Formula  Space group  Case  Theory  Volume per atom [Å³ per atom]  observed
monoclinic NbV<sub>2</sub>Zn<sub>3</sub>  #12  -  HISS  14.2  -
orthorhombic TiRh<sub>2</sub>Ge<sub>2</sub>  #69  -  r²SCAN  15.9  -
MoSi2-type Ti<sub>2</sub>Pd  -  (100) in-plane biaxial strain of -4.5%  MS-B86bl  15.4  unstrained Ti2Pd (I4/mmm): volume 16.00 Å³/atom (diffraction)
tetragonal AuIn<sub>2</sub>AsTe<sub>2</sub>  #119  -  r²SCAN  31.7  -
tetragonal CaWO<sub>4</sub>  #88  -  HISS  12.9  volume 13.04 Å³/atom (298 K, diffraction)
tetragonal BaAl<sub>2</sub>Te<sub>4</sub>  #97  -  GGA-PBEsol  34.0  BaAl2Te4 (P4/nbm): volume 34.77 Å³/atom (diffraction)
tetragonal La<sub>2</sub>O<sub>2</sub>Te  #139  -  PET-OMat-S (machine-learned potential)  22.6  volume 22.13 Å³/atom (diffraction)
SrLaAgS3  C2/m  -  PET-OMAD-S (machine-learned potential)  24.3  -